First-principles data

Within LDA, layered Li₂MnO₃ (-3% biaxial strain parallel to (001)) (remark: doubtful) is found to have a hole effective mass mh* harmonically averaged over directions of 4.610 m_0.
Sc2BiAlO6 (P-6m2) was studied in PBEsol, where its volume equals 12.8 Å3/atom.
tetragonal InLiO (#123) was studied in PW91 (remark: doubtful), where its density of states within about 0.4 eV of the Fermi energy equals 0.181 states/eV per atom.
tetragonal CaEu (#123) was studied in r²SCAN (remark: not the ground state), where its lowest q = 0 optical phonon frequency ν_opt (minus sign if imaginary) equals 89.59 cm^-1.
Within PBEsol, ScInGa2O6 (R3) (remark: doubtful) is found to have a hole effective mass mh* harmonically averaged over directions of 1.819 m_0.
monoclinic ordered Ga₀.₅Al₀.₅N (#8) (Cm site ordering, fraction of unlike pairs = 50%) was studied in PBE, where its volume equals 11.2 Å3/atom.
NbWAl10 (P312) was studied in PBE (remark: doubtful), where its density of states within about 0.4 eV of the Fermi energy equals 0.309 states/eV per atom.
Lu3In2P5 (C2/m) was studied in PBEsol (remark: doubtful: it includes the strain energy of another functional's geometry), where its formation energy from the elements equals -0.85 eV/atom.
hexagonal CLi₆O (#187) was studied in PBE, where its volume equals 9.8 Å3/atom.
orthorhombic NbO₅Ta (#25) (-1% strain applied along the [001] axis) was studied in PBE, where its volume equals 12.8 Å3/atom.
CdHgS2 (P3m1) (P3m1 order with 17% unlike pairs) was studied in PBEsol, where its calculated density equals 6.234 g/cc, its avg. NN distance rNN equals 2.533 Å, its a-axis lattice constant equals 4.146 Å and its lattice parameter c equals 20.25 Å.
rhombohedral MoNb (#166) was studied in LDA, where its formation energy from the elements equals 0.27 eV/atom.
orthorhombic N₃NbTa₂ (#44) (-1.2% biaxial strain parallel to (001)) was studied in r²SCAN, where its density of states within about 0.4 eV of the Fermi energy equals 0.103 states/eV per atom, its E_strain equals 7.000 meV atom⁻¹ and its mean in-plane normal stress in the tension-positive convention equals -8.054 GPa.
WMo (Cmme) was studied in PW91, where its density of states within about 0.2 eV of the Fermi energy equals 0.555 states/eV per atom and its ⟨vF⟩ equals 7.242 10⁵ m/s.
monoclinic AgAl₃Li₂O₆ (#12) (-0.8% biaxial strain parallel to (001)) was studied in PBE+D3(BJ), where its electron effective mass m* equals 0.45 m_0.
Within PET-OMat-S+D3(BJ) (machine-learned potential), GaTaC2 (P63mc) is found to have an elastic modulus C44 of 35.80 GPa, a Voigt-Reuss-Hill Poisson ratio ν_VRH of 0.352, a speed of sound (longitudinal, polycrystalline) of 5.197 km s⁻¹, an isotropic aggregate VS of 2.484 km s⁻¹ and a Debye temperature ΘD from the average sound velocity of 349.4 K.
cubic CdO₄Se (#216) (under 1.5 GPa) was studied in PBE0, where its calculated Eg equals 4.77 eV.
tetragonal PtY₂Zn (#123) (+1% biaxial (001) strain at constant perpendicular cell length) was studied in PBE, where its avg. NN distance rNN equals 3.063 Å, its shortest Zn–neighbor distance in the first coordination shell equals 3.132 Å and its longest Zn bond length in the first coordination shell equals 3.132 Å.
Within HSE06, orthorhombic BN (#42) (+2.4% strain applied along the [100] axis) (remark: doubtful: it includes the strain energy of another functional's geometry) is found to have an E_strain of 20.49 meV atom⁻¹.
Within PBE, monoclinic GeO₇SiY₂ (#8) is found to have an ε(0) of 10.4.
α-Fe was studied in WC, where its DOS at the Fermi level equals 0.932 states/eV per atom, its ⟨vF⟩ equals 4.329 10⁵ m/s, its degree of spin polarisation around EF equals 43.80 % and its largest on-site spin moment equals 2.109 μ_B. As measured, it has an ordered moment of 2.18 μB (for Fe, net of 3d and 4s parts, neutron diffraction).
Within PBE, monoclinic Al₂Cl₂Cu₂PSb (#5) (-1.6% biaxial strain parallel to (100)) is found to have a longest Cu bond length in the first coordination shell of 2.176 Å and a strain perpendicular to the (100) plane of 1.689 %.
Within PBE, Fe2Co3Ag3 (P4mm) (+2.4% uniaxial strain along [100]) is found to have a total magnetic moment per atom of 1.33 Bohr magnetons per atom.
cubic ClO₄Rb (#216) was studied in r²SCAN, where its volume equals 18.4 Å3/atom. Measurements on it find a volume of 18.65 Å³/atom (diffraction).